* Hg2CdTe3 in #164: DFT-PBEsol compression modulus 58 GPa
* Zn3Cd3SSe5 in #156: GW (G0W0 from PBE) calculated bandgap energy 1.6 eV
* Ag2BaSiSe2Te2 in #42, +1% axial strain in the [001] direction: WC calculated smallest direct gap 0.697 eV
* CoRhMnGe in #216, -2% axial strain in the [111] direction: v2-sregTM calculated bandgap energy 0.0 eV
* Ta2Sn2O7 in #12, +1% isotropic strain within the (001) plane: DFT-PBEsol electron effective mass m* 1.18 m₀
* MgZrO3 in R-3c: DFT-r2SCAN atomic volume 12 Å³ per atom
* PtMn3Fe2 in #164, -3.6% isotropic strain within the (0001) plane: DFT-PBEsol lattice constant a 3.928 angstrom, unit-cell edge length c 5.182 angstrom, theoretical density 11.31 g/cm^3, ⟨dNN⟩ 2.403 angstrom, shortest Pt–neighbor distance in the first coordination shell 2.485 angstrom, maximum distance from Pt to its first-shell neighbors 2.591 angstrom
* HfSTe in #166, at a pressure of 8 GPa: DFT-HSE06 calculated bandgap energy 0.0 eV
* Al3GaBN5 in #8: DFT-r2SCAN atomic volume 10 Å³ per atom
* Co2Al3Mo3 in #25: DFT-PBEsol atomic volume 14 Å³ per atom
* SnIn2Co2Sb in #160: DFT (LDA) atomic volume 19 Å³ per atom
* FePSe4 in #12: r²SCAN+rVV10 calculated bandgap energy 0.0 eV
* Zr2SiC in #194: DFT-HSE06 compression modulus 162 GPa
* SnNiPt2 in #123: GAM E_form -0.5 eV/atom
* LuBaP2O8 in #164, +1% isotropic strain within the (0001) plane: PET-OMAD-S (machine-learned potential) E_strain 1.142 meV atom⁻¹, average in-plane normal stress (+ tensile, − compressive) 1.114 GPa
* C6H10S6 in #5, at a pressure of 6 GPa: DFT (LDA) calculated bandgap energy 1.2 eV
* Pb4GeSi7 in #156: PET-OMat-S (machine-learned potential) atomic volume 27 Å³ per atom
* RbCsAs2O5 in #1: DFT-HSE06 calculated bandgap energy 5.3 eV
* NiRhSi3Ge in #11: DFT-r2SCAN theoretical density 6.079 g/cm^3, ⟨dNN⟩ 2.358 angstrom, lattice constant a 6.801 angstrom, b 3.932 angstrom, unit-cell edge length c 6.892 angstrom, β (conventional cell) 109.2 deg
* Fe in Fm-3m, spins up-up-down-down: AM05 net spin moment 0.0 μ_B/atom [experimental value: Fe (bcc ferrite (α)): saturation moment per atom 2.22 μB]
* Pt2Si3 in #116, same cell size and shape as Co2Si3: N12 DOS near EF (about ±0.4 eV) 0.290 states/eV per atom
* Al2CuCoAg2Ti2 in #115: PET-OMat-S (machine-learned potential) C44 58.76 GPa, isotropic Poisson ratio (VRH) 0.385, polycrystalline longitudinal sound velocity 5.037 km s⁻¹, speed of sound (shear waves, polycrystal) 2.181 km s⁻¹, Debye temperature from elastic wave velocities 297.9 K
* CSe2 in #166: rVV10 atomic volume 29 Å³ per atom
* AgTi2 in #65: DFT (LDA) (remark: doubtful: it includes the strain energy of another functional's geometry) E_form 0.1 eV/atom [experimental value: AgTi2 (I4/mmm): formation enthalpy -6.901 kJ/mol (powder, direct synthesis calorimetry)]